Computed values

| Compound | Symmetry | Case | Functional | Remark | Result | lab value |
|---|---|---|---|---|---|---|
| monoclinic ordered GaP₀.₂As₀.₆Sb₀.₂ | Cm | - | HISS+SOC | - | calculated minimum direct band gap 1.395 eV; harmonic mean of the directional hole effective masses 0.154 m0 | - |
| tetragonal Sc-Ti-Ni compound ScTiNi₂ | P4/mmm | (110)-oriented surface, 4.3 Å slab | PBEsol | - | density of states within about 0.2 eV of the Fermi energy 1.042 states/eV per atom | - |
| orthorhombic Ir-Ni-Cu-Ag compound IrNi₆Cu₃Ag₂ | Immm | - | r2SCAN | doubtful | IrNi₆Cu₅–IrNi₆Ag₅ mixing energy (Immm endmembers as reference) 55.43 meV atom⁻¹ | - |
| tetragonal tantalum niobium copper silicide (TaNb₄Cu₄Si₄) | I4/m | Zn_Cu defect, 1-in-8 replacement | LDA | - | density of states within about 0.4 eV of the Fermi energy 0.325 states/eV per atom | - |
| hexagonal lithium cobalt germanide (LiCo₆Ge₆) | P6/mmm | - | MACE-MPA-0 (machine-learned potential) | - | atomic volume 13.0 A^3/atom | volume 13.12 Å³/atom (diffraction) |
| tetragonal Y-Cu-Ga compound YCu₂Ga₂ | I4/mmm | Sc_Y defect, 1-in-5 replacement | r2SCAN | - | a 4.107 Å; lattice constant c 9.893 Å; average distance from the dopant site to its 16 nearest neighbors 3.173 Å; atomic volume change ΔΩ/Ω0 -1.224 % | - |
| tetragonal Hf-Ti-Nb-Pd compound HfTiNbPd | P4mm | - | PBEsol | - | density of states within about 0.2 eV of the Fermi energy 0.836 states/eV per atom; mean Fermi velocity ⟨vF⟩ 3.887 10⁵ m/s; Hill-averaged shear modulus GH 52.29 GPa; VRH Young's modulus 141.0 GPa; stiffness matrix element C11 200.8 GPa; stiffness matrix element C12 148.7 GPa | - |
| orthorhombic Fe-Pt-Al compound Fe₂Pt₃Al | Cmmm | neutral V_Al defect, 36 atoms per supercell | r2SCAN | doubtful: the cells may be in different spin or electronic states, so their differences needn't come from the stated change | density of states within about 0.4 eV of the Fermi energy 0.479 states/eV per atom; spin polarisation in the vicinity of the Fermi level -48.10 %; net magnetic moment of the simulation cell (spin only) 42.95 Bohr magnetons | - |
| monoclinic HfSn₂GeO₈ | Cm | neutral V_O defect (site 7 of 8), 36 atoms per supercell | r2SCAN | - | calculated largest gap near EF 1.751 eV; calculated energy gap between occupied and unoccupied states 1.751 eV | - |
| Tl2MnCl2Br4 | I4/mmm | - | r2SCAN | - | net magnetization 0.33 μB/atom | - |
| monoclinic Y₂Fe₂CSn₂ | C2/m | (010)-oriented surface, 8.1 Å slab | r2SCAN | - | net magnetization 0.65 μB/atom | - |
| Mg-La-Y-Al compound MgLaYAl | - | (110)-oriented slab, with a thickness of about 8 Å | MVS | - | density of states within about 0.2 eV of the Fermi energy 0.706 states/eV per atom | - |
| triclinic HgPF₆Br | P1 | two-dimensional (2D) nanosheet, thickness of 2 layers | HSE06+D3 | - | effective mass of electrons 0.45 m0 | - |
| trigonal ordered In₀.₅Al₁.₅NAs | P3m1 | (112̄0)-oriented surface, 3.6 Å slab | LDA | - | E_vac − E_CBM 3.72 eV | - |
| orthorhombic scandium copper boride (ScCuB) | Cmcm | (100)-oriented surface, 6.8 Å slab | r2SCAN | - | mean distance to the closest neighbouring atom 2.177 Å; film thickness (nucleus to nucleus) 5.404 Å; shortest interatomic distance 1.706 Å | - |
| IrRh2Pt | R-3m | (11-20) surface, 5.4 Å film | SevenNet-0 (machine-learned potential) | - | surface energy γ 1.96 J m⁻² | - |
| rhombohedral ordered InTe₀.₅Se₀.₅ | R3̄m | (112̄0)-oriented surface, 6.4 Å slab | GAM | - | work function φ 4.48 eV | - |
| trigonal magnesium beryllium phosphide (MgBe₂P₂) | P3̄m1 | (112̄0)-oriented surface, 7.3 Å slab | WC | doubtful: it includes the strain energy of another functional's geometry | surface energy γ 1.15 J m⁻² | - |
| HfIrGe | P63mc | neutral Hf vacancy, 36-atom cell | r2SCAN | - | density of states within about 0.4 eV of the Fermi energy 0.554 states/eV per atom | - |
| WPt6Ni | P4/mmm | neutral Ni vacancy, 32-atom cell, from the pure elements | r2SCAN | doubtful | energy of formation 0.45 eV | - |
| tetragonal Pt-Au-Sn compound Pt₆AuSn | P4/mmm | - | MS1 | - | density of states within about 0.4 eV of the Fermi energy 0.874 states/eV per atom | - |
| Y6Zn5Sn | C2/m | In substituting for Zn (site 2 of 3), 1 in 10 | r2SCAN | - | a 8.851 Å; lattice parameter b 15.37 Å; lattice constant c 5.116 Å; average distance from the dopant site to its 8 nearest neighbors 3.186 Å; atomic volume change ΔΩ/Ω0 1.393 % | - |
| tetragonal Fe-Ni compound FeNi₅ | P4/mmm | (110)-oriented surface, 5.2 Å slab | r2SCAN | - | net magnetization 1.16 μB/atom | - |
| IrAl3 | Cmcm | - | PET-OMAD-S (machine-learned potential) | - | ΔHf -0.61 eV per atom | - |
| orthorhombic TiClI₂ | Ama2 | Hf_Ti defect, 1-in-8 replacement | r²SCAN+rVV10 | doubtful: the cells may differ in a second way, such as a distortion that only some of them made, so their differences needn't come from the stated change | density of states within about 0.4 eV of the Fermi energy 0.414 states/eV per atom; spin polarisation in the vicinity of the Fermi level 60.46 %; largest local spin magnetic moment μ_spin 1.013 Bohr magnetons | - |
| trigonal yttrium copper sulfide (YCuS₂) | P3m1 | (112̄0)-oriented surface, 5.8 Å slab | SevenNet-l3i5+D3(BJ) (machine-learned potential) | - | surface energy γ 1.02 J m⁻² | - |
| rhombohedral Rh-Pt-Al compound RhPt₃Al₄ | R3 | neutral Rh_Pt defect, 32 atoms per supercell | r2SCAN | - | density of states within about 0.4 eV of the Fermi energy 0.416 states/eV per atom | - |
| triclinic indium gallium antimonide (In₂Ga₅Sb₇) | P1 | neutral V_Sb defect (site 3 of 7), 28 atoms per supercell | r2SCAN | - | calculated energy gap between occupied and unoccupied states 0.000 eV | - |
| Ti2Mn3Te4 | Cm | - | HSE06 | doubtful | calculated band-gap energy 0.00 eV | - |
| rhombohedral gadolinium yttrium oxide (Gd₃YO₆) | R3̄ | Ti_Y defect (site 2 of 2), 1-in-4 replacement | PET-OMat-S (machine-learned potential) | - | energy of substitution 1.71 eV | - |
| orthorhombic manganese gallium boride (MnGaB) | Cmmm | (110)-oriented surface, 11.1 Å slab | HSE06 | doubtful: it includes the strain energy of another functional's geometry | surface energy γ 0.12 J m⁻² | - |
| hexagonal platinum telluride (PtTe) | P6₃/mmc | Sb_Pt defect, 1-in-16 replacement | PBEsol | - | density of states within about 0.4 eV of the Fermi energy 0.502 states/eV per atom | - |